At the r2SCAN+rVV10 level, ordered K0.5Na0.5S2 in I-42d shows a crystallographic density Dx of 2.14 g cm⁻³, an energy relative to competing phases of 7 meV per atom and an E_coh of 3.16 eV/atom.

According to DFT-r2SCAN, MgZnTiO4 in P4_122 has a mean atomic volume of 10.6 Å³/atom.

According to DFT-PBEsol, Ta2WAu in P4/nmm has a shear modulus G of 76 GPa and a modulus of elasticity in tension of 206 GPa.

At the DFT-r2SCAN level, SrPt3O6 in C2/m shows a mean atomic volume of 15.5 Å³/atom.

According to DFT-r2SCAN, AgPH2S in P2_1/c has a crystallographic density Dx of 3.67 g cm⁻³, an energy relative to competing phases of 6 meV per atom and an E_coh of 2.89 eV/atom.

At the DFT-r2SCAN level, BeAl2C2 in P63/mmc shows a net magnetization of 0.00 Bohr magnetons per atom.

At the DFT-r2SCAN level, Sc3Ti2B4C2H2 in R-3m shows a ΔEf of -0.87 eV/atom.

At the r2SCAN+rVV10 level, NaAlTe2 in I4/mcm shows a net magnetization of 0.00 Bohr magnetons per atom.

At the the study of doping limits (r2SCAN+rVV10, against HSE06's band edges) level, Sc(SH)S in R3m shows a Fermi-level limit for hole doping, measured upward from the top of the valence band of 0.56 eV, an n-type doping limit below the conduction band minimum of 1.30 eV and a min(n-type doping limit below CBM, p-type doping limit above VBM) of 0.56 eV.

According to r2SCAN+rVV10, Ta2VO6 in P4_2/mnm has a shear modulus G of 93 GPa and a modulus of elasticity in tension of 244 GPa.

At the PBE0 level, Y7Bi3O10Cl10 in Pm shows a computed energy band gap of 5.56 eV.

According to DFT-r2SCAN, AuSbP2 in I-42d has a computed energy band gap of 0.00 eV.

At the DFT-HSE06 level, Al2TeS4 in I4/m shows a computed minimum direct energy gap of 2.93 eV.

At the DFT-HSE06 level, AgCuAl2O4 in R-3m shows a computed energy band gap of 2.40 eV.

At the DFT-PBEsol level, Zn14InGa3O20 in P2/m shows a net magnetization of 0.00 Bohr magnetons per atom.

At the r2SCAN+rVV10 level, BiIn2O3ClF2 in Pbcm shows a ΔEf of -2.04 eV/atom.

According to DFT (LDA), the neutral V_C defect in HfNb2C2 in R-3m (C-rich limit) has a formation enthalpy of 2.57 eV.

At the DFT-r2SCAN level, CrNb10VAsTe15 in Pm shows a net magnetization of 0.09 Bohr magnetons per atom.

According to DFT-r2SCAN, TaMo4 in I4/mmm has a ΔEf of -0.12 eV/atom.

At the DFT-r2SCAN level, the Sn2B2O7(021) surface in C2/m shows a specific surface energy of 0.91 J/m².

According to DFT-r2SCAN, BiInSn6Te8 in P4/mmm has a shear modulus G of 28 GPa and a modulus of elasticity in tension of 69 GPa.

At the r2SCAN+rVV10 level, InGeAsO6 in P-31c shows a K0 of 203 GPa.

At the DFT-HSE06 level, NaBa2AlO4 in P2_13 shows a ΔEf of -2.58 eV/atom.

According to DFT-r2SCAN, Ti3W4C7 in P63/mmc has a net magnetization of 0.00 Bohr magnetons per atom.

At the DFT-HSE06 level, Na2GeSe3 in P2_1/c shows a computed minimum direct energy gap of 2.67 eV. In experiments on it, the band gap is 2.6 eV (absorption edge in optical transmission).

According to DFT-r2SCAN, YFe4Pt2 in P4_2/mnm has a ΔEf of -0.42 eV/atom.

At the DFT-r2SCAN level, Ti3Nb2N6 in Cmmm shows a ΔEf of -1.57 eV/atom.

According to DFT-r2SCAN, LuIr3Sn2 in P6mm has a mean atomic volume of 19.9 Å³/atom.

At the DFT-HSE06 level, TlBa4InTa2O12 in I41/a shows a computed energy band gap of 4.28 eV.

According to r2SCAN+U, GdZn7Ni11AlO32 in Cm (remark: the magnetic order is undecided) has a net magnetization of 0.13 Bohr magnetons per atom.

At the r2SCAN+rVV10 level, NaSr4Cu2Si2Cl3 in R-3m shows a ΔEf of -1.36 eV/atom.

At the DFT-r2SCAN level, Pd5Pb in P6/mmm shows a K0 of 134 GPa.